- P₄S₅ (P2₁/m, no. 11), at 3 GPa: rev-vdW-DF2 mean atomic volume 19.8 A^3/atom [experiment: P4S5 (P21/m) at ambient pressure: volume 23.20 Å³/atom (diffraction)]
- Co₆Ga₂GeMn₃ (P3̄m1, no. 164): MACE-MPA-0 (machine-learned potential) (remark: without LO-TO splitting) highest phonon wavenumber at q = 0 (without LO–TO splitting) 250 cm-1
- Ru: RPBE N(E) within ~0.2 eV of EF 0.841 states/eV per atom, average vF 6.626 10⁵ m/s
- Sb₂Se₃ (Pnma, no. 62), -1% uniaxial strain along [001]: PBE+D3(BJ) theoretical band gap 0.74 eV [experiment: unstrained Sb2Se3 (orthorhombic, Pnma): band gap 1.2 eV (0 K, approximate)]
- rutile MoO₂ (P4₂/mnm, no. 136): MACE-MPA-0 (machine-learned potential) compression modulus 220 GPa
- ordered Sn₀.₇₅Si₀.₂₅C (P4̄3m, no. 215): PBE+D3 mean atomic volume 14.7 A^3/atom
- Cr₃FeSi₄ (R3, no. 146): DFT (PBEsol) N(E) within ~0.2 eV of EF 0.752 states/eV per atom, spin polarization ratio near the Fermi energy -7.38 %
- ZrPtNiSi2 (I-4m2): DFT (r2SCAN) N(E) within ~0.2 eV of EF 0.647 states/eV per atom